DFT results

According to mBEEF, ZrV2CuN (space group P4/mmm) has a cell volume per atom of 13 A^3/atom.

At the r2SCAN-L level, K3O4F (space group I4/mmm) shows a cell volume per atom of 17 A^3/atom.

At the r2SCAN meta-GGA level, AlScYIn (space group F-43m) shows a cell volume per atom of 23 A^3/atom.

According to MACE-MPA-0 (machine-learned potential), TaTlK2Se4 (space group I-42m) has a cell volume per atom of 33 A^3/atom.

At the LAK level, high-pressure orthorhombic FeP4 shows a cell volume per atom of 15 A^3/atom. When it is measured, the volume is 14.13 Å³/atom (diffraction).

According to HSEsol, NbIrCo2 (space group P4/mmm) has a cell volume per atom of 12 A^3/atom.

According to rMS-RPBEl, Al2Ga2N3As (space group P3m1) (+2% biaxial strain in the (0001) plane) has a cell volume per atom of 14 A^3/atom.

According to r2SCAN+rVV10, γ-InSe (space group R3m) has a cell volume per atom of 30 A^3/atom.

At the optB88-vdW level, Zn3HgMgTe5 (space group R3m) shows a cell volume per atom of 32 A^3/atom.

According to BEEF-vdW, Sn3S2Se2Te2 (space group P3m1) has a cell volume per atom of 30 A^3/atom.

At the DFT-LDA level, CaCs2TeS (space group Ima2) shows a cell volume per atom of 40 A^3/atom.

At the DFT (PBEsol) level, 1T-PtTe2 shows a cell volume per atom of 24 A^3/atom. Measurements on it find a volume of 24.43 Å³/atom (diffraction).

At the r2SCAN meta-GGA level, Al4AsBi3 (space group R3m) shows a cell volume per atom of 30 A^3/atom.

At the HSE06 hybrid DFT level, In3Sc6CdMg2 (space group C2/m) shows a cell volume per atom of 22 A^3/atom.

At the r2SCAN meta-GGA level, RuV2 (space group P4/mmm) shows a cell volume per atom of 13 A^3/atom.

According to r2SCAN meta-GGA, CuAl2Se4 (space group I-42m) has a cell volume per atom of 23 A^3/atom.